Simulation summary

Compound; Symmetry; System; Theory; Remark; Result; experimental value
Co₃Ir₅; No. 38; -; r²SCAN; -; total magnetic moment per atom 1.0 μ_B/atom; -
ZnSc₂Se₄; No. 186; -; HSE; -; "computed direct gap Eg^dir 1.49 eV; computed band gap with SOC 1.34 eV"; ZnSc2Se4 (Fd-3m): band gap = 1.35 eV (powder, diffuse reflectance), band gap = 1.33 eV (powder, band-to-band photoluminescence peak)
Ni7Pd3Au2; P-1; -; r²SCAN; the magnetic order is undecided; total magnetic moment per atom 0.5 μ_B/atom; -
AgSbO₃(001) slab; No. 12; -; r²SCAN; may be polar; E_surf 1.3 J/m2; -
ScTiSb; No. 139; -; r²SCAN+rVV10; -; "maximum magnetic moment on an individual atom 0.77 Bohr magnetons; magnetization 0.00 T; magnitude of the spin polarization at the Fermi level 0.00 %; lowest energy among non-FM spin configurations, referenced to FM -17 meV per magnetic atom"; -
FeAl(AsO₄)₂; No. 12; -; r²SCAN+U; -; "modulus of rigidity (G) 69 GPa; Young's modulus 171 GPa"; -
Bi₂CdS₄; No. 12; -; r²SCAN+rVV10; -; "calculated density 6.41 g cm⁻³; energy relative to competing phases -2 meV atom⁻¹; cohesive energy Ec 3.23 eV per atom"; -
Pd3Pb3Bi4; Fmmm; (103) surface; r²SCAN+rVV10; -; E_surf 0.6 J/m2; -